First-principles data

Ti3GaO6 (space group R3) was studied in SevenNet-l3i5 (machine-learned potential), where its average volume per atom equals 10.6 Å^3/atom.
A two-dimensional structure of Se₂Ta was studied in r2SCAN, where its DOS near EF (about ±0.2 eV) equals 0.576 states/eV per atom.
Within PBE, Ru₂TiW (space group #123) is found to have an average volume per atom of 14.8 Å^3/atom.
Within PET-MAD-S 1.6 (machine-learned potential), Ba₃Hf₂Te₇ (space group #139) is found to have a K0 of 42 GPa.
Al₂CoRu (space group #123) ([001] axis strained uniaxially by +1.5%) was studied in MACE-MPA-0 (machine-learned potential) (remark: without LO-TO splitting), where its highest phonon wavenumber at q = 0 (without LO–TO splitting) equals 340 1/cm.
HfZrSSe3 (space group P3m1) was studied in PBE+D3(BJ), where its calculated VBM–CBM gap equals 0.23 eV.
Within PBEsol, InO₃Sc (space group #194) ((0001) biaxial strain, ε∥ = +1%, ε⊥ = 0) is found to have an average nearest-neighbor distance of 2.092 Å, a shortest In–neighbor distance in the first coordination shell of 2.241 Å and a maximum first-shell In–neighbour separation r_max of 2.241 Å.
Within TPSS, Al₂Ru (space group #139) is found to have a wavenumber of the lowest-lying optical phonon at the Brillouin zone centre (negative if imaginary) of 257.3 1/cm.
Within PBEsol, CrInO₃ (space group #161) (remark: doubtful: it includes the strain energy of another functional's geometry) is found to have a formation energy from the elements of -1.75 eV atom⁻¹.
GaO₆Sr₂Ta (space group #87) was studied in HSE06, where its calculated VBM–CBM gap equals 5.71 eV.
A sheet of Al2SeS (+2% biaxial strain in its plane) was studied in PBE, where its directional harmonic mean hole mass ⟨1/mh*⟩⁻¹ equals 2.558 m_0, its E(ε) − E(0) equals 6.662 meV per atom and its mean in-plane stress (σxx + σyy)/2 (negative in compression) equals 1.796 N/m.
hcp Ni (space group #194) was studied in r2SCAN (remark: without LO-TO splitting), where its highest phonon wavenumber at q = 0 (without LO–TO splitting) equals 292 1/cm.
AlGa₅P₆ (space group #8) (+1% equibiaxial strain in (001)) was studied in PBE, where its directional harmonic mean hole mass ⟨1/mh*⟩⁻¹ equals 0.238 m_0.
PtRu (space group #166) (+1% equibiaxial strain in (0001)) was studied in PBEsol, where its DOS near EF (about ±0.2 eV) equals 1.373 states/eV per atom, its average Fermi velocity equals 4.498 10⁵ m/s, its E(ε) − E(0) equals 5.172 meV per atom and its mean biaxial stress (tension positive) equals 6.144 GPa.
CoGe₃Hf₃Pd₂ (space group #38) (sheared by +0.75% between the [010] and [100] axes) was studied in PET-OMat-S (machine-learned potential), where its E(ε) − E(0) equals 0.247 meV per atom and its shearing stress equals 0.634 GPa.
Al₂NiTa (space group #139) (pressurized to 3 GPa) was studied in r2SCAN, where its DOS near EF (about ±0.2 eV) equals 0.742 states/eV per atom and its average Fermi velocity equals 2.878 10⁵ m/s.
Fe₇Mn (space group #10) was studied in PBE, where its net magnetization equals 2.01 μB/atom.
CoNiRu₂Si₈ (space group #12) (+2% equibiaxial strain in (001)) was studied in MACE-MPA-0 (machine-learned potential), where its E(ε) − E(0) equals 8.972 meV per atom and its mean biaxial stress (tension positive) equals 5.135 GPa.
Within PBEsol, Al₂GaO₆Sc (space group #146) (-1% equibiaxial strain in (0001)) is found to have a calculated minimum direct energy gap of 4.873 eV.
CCaMnO₄ (space group #37) was studied in PBE+U, where its formation energy from the elements equals -2.37 eV atom⁻¹.
Within PBEsol, alpha-ThSi2-type Si₂Sr ([001] axis strained uniaxially by +2.4%) is found to have a DOS near EF (about ±0.2 eV) of 0.288 states/eV per atom, an E(ε) − E(0) of 5.063 meV per atom and a uniaxial stress (+ tensile, − compressive) of 3.126 GPa.
Within LDA, AsNSb₂ (space group #115) (same cell size and shape as In₂NAs) is found to have a DOS near EF (about ±0.2 eV) of 0.250 states/eV per atom and an average Fermi velocity of 4.564 10⁵ m/s.
Within r2SCAN, AuC₂N₂Na (space group #148) (pressurized to 10 GPa) is found to have a conduction-band effective mass of 0.05 m_0.
Within PET-OMat-S (machine-learned potential), In₉La₂Mg (space group #164) (+1.5% equibiaxial strain in (0001)) is found to have an E(ε) − E(0) of 2.989 meV per atom and a mean biaxial stress (tension positive) of 1.114 GPa.
Within LDA, Mg2AsF (space group R3m) (remark: doubtful; without LO-TO splitting) is found to have a highest phonon wavenumber at q = 0 (without LO–TO splitting) of 352 1/cm.
Within LAK, HfMoNa₂O₆ (space group #146) (remark: doubtful: it includes the strain energy of another functional's geometry) is found to have a formation energy from the elements of -2.74 eV atom⁻¹.
Within r2SCAN, KLiNb₂O₆ (space group #5) is found to have a calculated minimum direct energy gap of 4.096 eV.
Within PBEsol, CdPbAs2 (space group P-4m2) (at 8 GPa) is found to have a DOS near EF (about ±0.2 eV) of 0.102 states/eV per atom.
O₄Se₂Si₃ (space group #5) was studied in WC, where its directional harmonic mean hole mass ⟨1/mh*⟩⁻¹ equals 1.281 m_0.
Within PET-OMAD-S (machine-learned potential), alpha-V2O5 (space group Pmmn) is found to have an average volume per atom of 12.8 Å^3/atom. In the lab, V2O5 (Pmmn) shows a volume of 12.80 Å³/atom (292 K, diffraction).
Within rigid-ion Morse (force field), TiGeSiO6 (space group P2) (-1% biaxial strain in the (001) plane) is found to have an average volume per atom of 16.5 Å^3/atom.
Within PBEsol, ordered Hf₀.₂₅Zr₀.₇₅S₂ (space group #215) (remark: doubtful) is found to have a directional harmonic mean hole mass ⟨1/mh*⟩⁻¹ of 0.668 m_0.